SrCaF4 (R-3m, No. 166) by DFT (PBEsol) → atomic volume 15 Å3/atom
InGa2AlO6 (R3, No. 146), ordering with R3 symmetry, 54% of pairs unlike by PET-OMAD-S (machine-learned potential) → atomic volume 10 Å3/atom
TiNbSi2 (P4/mmm, No. 123) by DFT-LDA → atomic volume 16 Å3/atom
CdHgSe2 (P3m1) by MACE-MPA-0 (machine-learned potential) → atomic volume 31 Å3/atom
Ca3Ni4Bi8 (Pbam) by DFT (PBE) → atomic volume 25 Å3/atom
SiO2 (P6222, No. 180), uniaxial strain ε = +1.5% along [1-100] by BKS (force field) → atomic volume 14 Å3/atom; vs experiment: unstrained SiO2 (P6222): volume = 13.23 Å³/atom (diffraction)
KLuS2 (R-3m, No. 166), -1.5% (10-10) biaxial strain by PBEsol+D3(BJ) → atomic volume 22 Å3/atom; vs experiment: unstrained KLuS2 (R-3m): volume = 24.61 Å³/atom (301 K, diffraction)
Be4I5Br3 (P1, No. 1) by PBE+D3(BJ) → atomic volume 31 Å3/atom
beta-SrCN2 by PET-OMAD-S (machine-learned potential) → atomic volume 17 Å3/atom; vs experiment: volume = 17.12 Å³/atom (293 K, diffraction)
hexagonal K3Sb, +2% (0001) biaxial strain by DFT-LDA → atomic volume 41 Å3/atom; vs experiment: unstrained K3Sb (P63/mmc): volume = 42.02 Å³/atom (diffraction)
ZnSiN2 (P-6m2) by PW91 → atomic volume 12 Å3/atom
Ba2BiTaO6 (R-3) by SevenNet-l3i5 (machine-learned potential) → atomic volume 16 Å3/atom
delta′-NbN (P63/mmc), +2% uniaxial strain along [0001] by PET-OMAD-S (machine-learned potential) → atomic volume 11 Å3/atom; vs experiment: unstrained NbN (P63/mmc): volume = 10.55 Å³/atom (diffraction)
Cr2MoO9 (Cmmm) by DFT (PBE) → atomic volume 14 Å3/atom
CdZn2O3 (Imm2), +0.75% biaxial strain in the (100) plane by DFT (PBE) → atomic volume 14 Å3/atom
RuNiSi4 (R-3m, No. 166), at a pressure of 5 GPa by r2SCAN meta-GGA → atomic volume 14 Å3/atom
EuNb2O6 (P4/mmm), +2% uniaxial strain along [001] by DFT (PBEsol) → atomic volume 14 Å3/atom
yellow-phase CsPbI3 by MACE-MPA-0 (machine-learned potential) → atomic volume 49 Å3/atom; vs experiment: volume = 47.46 Å³/atom (295 K, diffraction)
β-Sn3N4 (P63/m, No. 176) by SevenNet-0 (machine-learned potential) → atomic volume 17 Å3/atom
Ga2AlSbAs2 (P3m1, No. 156) by r2SCAN meta-GGA → atomic volume 25 Å3/atom
HfZr3O8 (Amm2, No. 38), +3% (010) biaxial strain by PET-OMat-S (machine-learned potential) → atomic volume 12 Å3/atom
Li3PSeS3 (Amm2, No. 38) by DFT (PBE) → atomic volume 21 Å3/atom
Ga6AlSb7 (Cm) by PET-OMat-S (machine-learned potential) → atomic volume 30 Å3/atom
Ga2NAs (P3m1, No. 156) by PET-OMAD-S (machine-learned potential) → atomic volume 17 Å3/atom
Hf3Ti2N5 (R-3m, No. 166), -0.75% (0001) biaxial strain by PET-OMAD-S (machine-learned potential) → atomic volume 10 Å3/atom
Li2TaNbO6 (R3), -2% biaxial strain in the (0001) plane by DFT (PBEsol) → atomic volume 10 Å3/atom
ScTaO4 (C2/c, No. 15) by DFT (PBE) → atomic volume 11 Å3/atom
Mg4Cd4S5Se3 (R3m, No. 160) by PET-OMat-S (machine-learned potential) → atomic volume 26 Å3/atom
PbNbCSn (P3m1, No. 156), at a pressure of 2 GPa by DFT (PBE) → atomic volume 21 Å3/atom
Sn2FeNbO6 (P4/mmm, No. 123) by PET-OMat-S (machine-learned potential) → atomic volume 13 Å3/atom
Tl3AsSe3 (R3m, No. 160), at a pressure of 3 GPa by MS2 → atomic volume 26 Å3/atom; vs experiment: Tl3AsSe3 (R3m) at ambient pressure: volume = 28.50 Å³/atom (diffraction)
NaCuS (P4/nmm) by r2SCAN meta-GGA → atomic volume 17 Å3/atom